Computed values

Within DFT-PBEsol, GaNiO₃ in P6₃/mmc (-1% biaxial strain in the (11-20) plane) (remark: without LO-TO splitting) is found to have a maximum zone-center phonon frequency (no LO-TO splitting) of 723 cm^-1. B3 AlSb was studied in optB88-vdW (remark: without LO-TO splitting), where its maximum zone-center phonon frequency (no LO-TO splitting) equals 307 cm^-1. In the lab, AlSb (F-43m) shows a highest zone-centre phonon of 319 cm⁻¹ (infrared reststrahlen reflectivity).